Computed values

AcLaTl$_2$Se$_4$ in P2/m, no. 10 by HSE12s => computed band gap 2.22 eV
SrLaAuGa in F$\bar{4}$3m, no. 216, with the lattice vectors of CaLaAuGa by HSE06 => computed band gap 0.00 eV
MgHfSiO5 in Cc by DSH => computed band gap 8.03 eV
NaLiH4O2BrI in Pm, at 4 GPa by DD-r2SCANH => computed band gap 6.85 eV
Lu$_2$PdAg in P4/mmm, no. 123 by rev-vdW-DF2 => computed band gap 0.00 eV
GeSnS$_3$Se in Pm, no. 6 by GW (G₀W₀@HSE06) => computed band gap 1.55 eV
VRh in Pm$\bar{3}$m, no. 221, with the lattice vectors of VCo by HSE06 => computed band gap 0.00 eV
Sr$_5$CaAg$_4$Hg$_2$ in C2/m, no. 12, with the lattice vectors of Sr$_5$CaAg$_4$Zn$_2$ by r2SCAN => computed band gap 0.00 eV
antifluorite Li$_2$O, -0.5% strain applied along the [001] axis by PBEsol+D3(BJ) => computed band gap 4.94 eV; vs experiment: unstrained Li2O (Fm-3m): band gap 8.0 eV (single crystal)
CsRbGa2O4 in I-4 by AM05 => computed band gap 3.19 eV
La2Ru3Co in R-3m by r2SCAN => computed band gap 0.00 eV
Rb$_2$AlGaSiGe in Cm, no. 8 by evGW@r2SCAN => computed band gap 0.40 eV
Cs2MgPbSe4 in I-42m by HSE06 => computed band gap 2.10 eV
antiperovskite Ni$_3$ZnC, +0.8% biaxial strain parallel to (001) by SCAN => computed band gap 0.00 eV
CdSiPAs in I2$_1$2$_1$2$_1$, no. 24 by LAK => computed band gap 1.79 eV
SnTiSi$_2$O$_7$ in C2, no. 5, with the lattice vectors of SnZrSi$_2$O$_7$ by LC-ωPBE => computed band gap 7.81 eV
Ga$_4$NP$_2$As in Pmm2, no. 25, with the lattice vectors of Al$_4$NP$_2$As by r2SCAN+rVV10+SOC => computed band gap 0.64 eV
Al2PSb in R3m, at 2 GPa by WC => computed band gap 0.39 eV
InAlP$_2$ in P$\bar{4}$m2, no. 115 by ωB97X => computed band gap 6.64 eV; vs experiment: Al0.5In0.5P (alloy, F-43m): smallest direct gap 2.69 eV (film, 5 K)
L12-ordered Ni$_3$Co, (001)-plane biaxial strain: +2.4%, cell clamped out of plane by SOGGA => computed band gap 0.00 eV
RbMoTeO$_6$ in P312, no. 149 by OFR2 => computed band gap 0.00 eV
VCrIr$_3$Mn$_3$ in P$\bar{6}$m2, no. 187, -2% strain applied along the [11$\bar{2}$0] axis by HSE06 => computed band gap 0.00 eV
In$_2$Al$_2$N$_3$As in C2, no. 5, with the lattice vectors of In$_2$Al$_2$N$_3$P by HSE03 => computed band gap 0.78 eV
HfZr$_4$Cu in P4/mmm, no. 123 by v2-sregTM => computed band gap 0.00 eV